Calculated properties

HSE06 run on HgTa2O6 (space group P42/mnm), under biaxial strain of +1.5% in the (001) plane finished: average volume per atom = 12.9 Å³ per atom
r2SCAN+rVV10 run on KLiCdSe2 (space group C2/m) finished: calculated smallest valence-to-conduction band gap at the same k-point = 1.961 eV
r2SCAN run on Cs2TaBr4I2 (space group I4/mmm) (remark: doubtful: a missing or small moment may come from starting with too little spin, or none) finished: density of states N(E) averaged over approximately E_F ± 0.2 eV = 1.052 states/eV per atom
MACE-MPA-0 (machine-learned potential) run on SrAuS2 (space group R-3m) finished: bulk modulus K = 18 GPa
DD-r2SCANH run on C8H6S2 (space group P21/c), uniaxially strained by +0.75% along [001] finished: calculated smallest valence-to-conduction band gap at the same k-point = 4.848 eV
HSE06 run on Hf2Te (space group C2/m), under biaxial strain of +3% in the (001) plane finished: average volume per atom = 25.0 Å³ per atom
HISS run on YInHf2O7 (space group Imma) finished: effective mass of electrons = 0.37 m_0
HSE06+BSE run on Hf2TiSiO8 (space group P2/m), pressurized to 3 GPa finished: binding energy E_b of the lowest-energy direct exciton = 0.529 eV, BSE refractive index at 589 nm = 2.204
PBEsol run on PdPt3Al8 (space group Pm-3m) (remark: doubtful) finished: index of refraction n for 589 nm light = 0.544, index of refraction n for 193 nm light = 1.175
r2SCAN run on NiAg2CuAl4 (space group P3m1) finished: calculated band gap = 0.00 eV
HSE06 run on TaCo4Si5 (space group P4/mmm) finished: bulk modulus K = 237 GPa
r2SCAN run on SnGeSeTe (space group R-3m), R-3m order with 12% unlike pairs finished: density of states N(E) averaged over approximately E_F ± 0.4 eV = 0.096 states/eV per atom, energy per atom referenced to the R-3m-ordered phase with 25% unlike pairs = 1.017 meV/atom
rev-vdW-DF2 run on Se (space group C2221) finished: average volume per atom = 28.2 Å³ per atom; vs measured: Se (P21/c): volume = 30.13 Å³/atom (diffraction)
HSE06+D3 run on SbSe2 (space group C2/m), under biaxial strain of +1% in the (001) plane finished: strain component in the direction normal to (001) = -1.189 %
SevenNet-0 (machine-learned potential) run on Ba2AlBiO6 (space group Fm-3m) finished: formation enthalpy = -2.24 eV atom⁻¹
PET-OMat-S (machine-learned potential) run on Pt3AgRh4 (space group P2/m) finished: formation enthalpy = 0.03 eV atom⁻¹
SG4 run on Hf2Ni2Au (space group P4/mbm), (100) biaxial strain, ε_∥ = -3%, ε_⊥ = 0 finished: density of states N(E) averaged over approximately E_F ± 0.2 eV = 0.471 states/eV per atom, energy difference ΔE with respect to the unstrained lattice = 38.81 meV/atom, half-trace of the in-plane stress tensor (compression negative) = -14.25 GPa
PBEsol run on NiPtCuAl3 (space group Pmm2) finished: average volume per atom = 15.8 Å³ per atom
HSE06 run on Y2Pd3ZnSi4 (space group P-4m2) finished: average volume per atom = 17.0 Å³ per atom
PBEsol run on YAg5 (space group C2/m), same cell size and shape as ScAg5 finished: density of states N(E) averaged over approximately E_F ± 0.2 eV = 0.407 states/eV per atom, VRH shear modulus G = 33.15 GPa, E_VRH = 92.01 GPa, Poisson's ratio (Voigt–Reuss–Hill average) = 0.388, longitudinal acoustic velocity (polycrystalline average) = 4.237 km/s, speed of sound (shear waves, polycrystal) = 1.813 km/s
HSE06 run on ZnInN (space group P4/nmm) (remark: doubtful: it includes the strain energy of another functional's geometry) finished: formation enthalpy = 0.40 eV atom⁻¹
rev-vdW-DF2 run on YLu2Au3 (space group P4/mmm) finished: R(589 nm) = 49.57 %, index of refraction n for 589 nm light = 1.496, index of refraction n for 193 nm light = 1.723, imaginary part of the refractive index at 193 nm = 2.053
r2SCAN run on ZrVO4 (space group P2/c), spins alternating (001) planes finished: highest spin magnetic moment among all atomic sites = 0.959 Bohr magnetons, energy difference E − E_FM (reference initialized as FM) = 0.51 meV per V atom
LAK run on HfMn2Ga5 (space group I4/mmm), ferromagnetic finished: density of states N(E) averaged over approximately E_F ± 0.4 eV = 0.322 states/eV per atom, spin polarisation near the Fermi level = -21.61 %, highest spin magnetic moment among all atomic sites = 3.415 Bohr magnetons
r2SCAN+rVV10 run on FeSn2C6P6 (space group P-31m) finished: VRH shear modulus G = 10.99 GPa, E_VRH = 29.14 GPa, Poisson's ratio (Voigt–Reuss–Hill average) = 0.326, longitudinal acoustic velocity (polycrystalline average) = 3.824 km/s, speed of sound (shear waves, polycrystal) = 1.944 km/s
evGW0@r2SCAN run on ordered Hg0.25Zn0.75S (space group P3m1), (0001) biaxial strain, ε_∥ = +2%, ε_⊥ = 0 finished: calculated band gap = 1.98 eV
PBEsol run on Ru2Ir9Co (space group P4/mmm), under biaxial strain of +1.2% in the (001) plane (remark: doubtful) finished: magnetic moment per atom = 0.05 Bohr magnetons per atom
r2SCAN run on Ga7P2N2Sb3 (space group R3m) finished: average volume per atom = 21.1 Å³ per atom
r2SCAN run on Nb2HfO6 (space group C2/c) finished: mean distance between the hafnium site and the 4 closest atoms = 2.044 Å
r2SCAN run on Cu2ZnHfS4 (space group Pmn21) finished: average volume per atom = 19.7 Å³ per atom
PET-OMat-S (machine-learned potential) run on GaFe (space group Pm-3m) finished: Debye temperature from elastic wave velocities = 372.7 K
LDA run on ordered LiTaSe0.5Te1.5 (space group P3m1), pressurized to 4 GPa finished: average volume per atom = 19.3 Å³ per atom